Simulation summary

| Compound | Symmetry | System | Functional | Volume per atom [Å³/atom] | expt. |
|---|---|---|---|---|---|
| Ca3SeO6 | R-3 | - | DFT-PBEsol | 12.2 | - |
| Hf2Se10TiV2 | P-3m1 | - | r2SCAN+rVV10 | 22.7 | - |
| CoGaGe | Pnma | -1.5% biaxial strain in the (001) plane | DFT-r2SCAN | 14.1 | - |
| Ti5Mo4Al | P4/mmm | - | HSE12 | 15.8 | - |
| Al5Sr2Zn3 | P-4m2 | biaxially strained by -3% in the (110) plane | r2SCAN-L | 20.1 | - |
| SrMg2Au2Si2 | R-3m | - | rMS-RPBEl | 21.0 | - |
| GeSSe3Sn | P2_1/m | biaxially strained by +4.5% in the (100) plane | r2SCAN+D3(BJ) | 24.9 | - |
| Al2Br3I3 | P-6 | at 3 GPa | DFT (LDA) | 28.9 | - |
| AlInLi2SSe3 | P1 | - | DFT-HSE06 | 23.8 | - |
| NiV7 | Im-3m | - | DFT-HSE06 | 12.6 | - |
| Ga3Sc5 | P6_3/mcm | - | DFT-r2SCAN | 21.0 | - |
| dimagnesium titanate (Mg2TiO4) | Imma | under 16 GPa pressure | DFT-HSE06 | 9.8 | - |
| Ni2ScSi3 | I4/mmm | [100] axis strained uniaxially by +3% | DFT-PBEsol | 14.1 | - |
| CuPt7 | Fm-3m | - | DFT-PBEsol | 14.6 | volume = 14.77 Å³/atom (diffraction) |
| IO6SrTl | P312 | [1-100] axis strained uniaxially by -2% | DFT-HSE06 | 15.2 | - |
| Cr2N5TiZr2 | R3m | - | MACE-MPA-0 (machine-learned potential) | 10.1 | - |
| Ba3As2Bi | P-62m | - | PET-OMat-S+D3(BJ) (machine-learned potential) | 38.7 | - |
| AlAs3In2 | Imm2 | - | PET-OMat-S+D3(BJ) (machine-learned potential) | 26.4 | - |
| HfHgN2 | P3m1 | - | B3PW91 | 14.0 | - |
| AlCu3O6Sc | R3m | - | DFT-PBEsol | 10.9 | - |
| BCW4 | P2/c | biaxially strained by -1.5% in the (100) plane | CHGNet 0.3.0 (machine-learned potential) | 13.0 | - |
| Ir5Rh3 | I-4m2 | - | BEEF-vdW | 14.5 | - |
| Y6AsP4Bi | C2/m | +1.6% uniaxial strain along [001] | DFT-r2SCAN | 24.8 | - |
| CsIn3 | I-4m2 | - | DFT-r2SCAN | 36.0 | volume = 34.77 Å³/atom (diffraction) |